{"formula": "Hg3Zn3Te2SSe3", "sg": "P31m", "xc": "PET-OMAD-S+D3(BJ) (machine-learned potential)", "volume [Å³/atom]": 26}
{"formula": "Ti4CS", "sg": "#22", "xc": "SCAN", "volume [Å³/atom]": 15}
{"formula": "bridgmanite (MgSiO3)", "sg": "#62", "xc": "SevenNet-0+D3(BJ) (machine-learned potential)", "volume [Å³/atom]": 8, "experiment": "volume 8.12 Å³/atom (diffraction)"}
{"formula": "ordered InP0.5As0.5", "sg": "#6", "xc": "PET-OMAD-S (machine-learned potential)", "volume [Å³/atom]": 27}
{"formula": "Cu3VSe3S", "sg": "R3m", "xc": "GGA-PBEsol", "volume [Å³/atom]": 20}
{"formula": "ordered ZnSn0.5Ge0.5O3", "sg": "#46", "xc": "MACE-MPA-0 (machine-learned potential)", "volume [Å³/atom]": 16}
{"formula": "Ti4VN5", "sg": "#71", "xc": "PET-MAD-S 1.6 (machine-learned potential)", "volume [Å³/atom]": 9}
{"formula": "TiTaO4", "sg": "I41md", "xc": "MACE-MPA-0 (machine-learned potential)", "volume [Å³/atom]": 11}